[GGA-PBE] Ta2MoLi (space group Fm-3m), on the lattice of Ta2MoZn (remark: doubtful): mean carrier speed at the Fermi energy = 3.687 10⁵ m/s
[PBE0@PBE] MoSe4W (space group P-3m1, #164): computed direct gap Eg,dir = 2.632 eV [measured: MoSe4W (alloy, P63/mmc): smallest direct gap 1.56 eV (optical absorption at room temperature)]
[MACE-MPA-0 (machine-learned potential)] Sc6InN7 (space group C2/m): mean atomic volume = 12 A^3/atom
[GFN1-xTB (tight binding)] anatase (O2Ti), (100) in-plane biaxial strain of -2%: mean atomic volume = 10 A^3/atom [measured: unstrained O2Ti (I41/amd): volume 11.36 Å³/atom (diffraction)]
[r²SCAN] RuSi (space group P2_13, #198), fixed FeSi cell (remark: without LO-TO splitting): top zone-centre optical mode = 574 1/cm
[GGA-PBEsol] AgNi (space group R-3m, #166), uniaxial [0001] strain of +1.5% (remark: doubtful): D(E) averaged from about 0.2 eV below to about 0.2 eV above EF = 1.022 states/eV per atom
[GFN1-xTB (tight binding)] HfN4TiV2 (space group P2/m, #10), +3% equibiaxial strain in (001), other strain components zero (remark: doubtful: it relaxed to a cell whose proportions differ from the given one's by over 8%): strain energy = 21.79 meV atom⁻¹, mean in-plane stress σ∥ (positive = tensile) = 11.76 GPa
[PET-OMAD-S (machine-learned potential)] Ga2NP (space group P3m1, #156), (0001) in-plane biaxial strain of -3.6%: mean atomic volume = 15 A^3/atom
[r²SCAN] Ga4N3P (space group P-43m, #215) (remark: doubtful: the gap is so narrow that the bands may be crossed or inverted): computed direct gap Eg,dir = 0.130 eV
[r²SCAN] vacancy-ordered double perovskite Cl6MoRb2: magnetic moment per atom = 0.2 Bohr magnetons per atom
[r²SCAN] C2Ge7Pb3 (space group Cm, #8), fixed Sn3Ge7C2 cell: mean distance to the closest neighbouring atom = 2.269 Å, average of the 4 shortest interatomic distances from the Pb site = 2.596 Å
[SevenNet-0 (machine-learned potential)] A7 Sb, (0001) in-plane biaxial strain of +1% (remark: without LO-TO splitting): top zone-centre optical mode = 132 1/cm [measured: unstrained Sb (A7 (Sb-I), R-3m): highest zone-centre phonon 149.8 cm⁻¹ (300 K, Raman spectroscopy)]
[SevenNet-l3i5 (machine-learned potential)] O8Si3Sn (space group Immm, #71), (001) in-plane biaxial strain of -2%: mean atomic volume = 9 A^3/atom
[r²SCAN] CaHMgN (space group I-4m2, #119), fixed CaMgNF cell: directionally averaged hole effective mass (harmonic mean) = 1.048 mₑ
[r²SCAN] Mg4O7Zn3 (space group R-3m, #166), (0001) in-plane biaxial strain of -1.2%: unit cell dimension a = 2.957 Å, unit-cell parameter c = 51.66 Å, crystal density = 5.163 g/cm³, mean distance to the closest neighbouring atom = 2.099 Å, minimum first-shell coordination distance d_min of Mg = 2.082 Å, longest center-to-vertex distance in the Mg coordination polyhedron = 2.097 Å
[PET-OMat-S (machine-learned potential)] BaCaSi4 (space group P-3m1, #164): formation energy = -0.3 eV per atom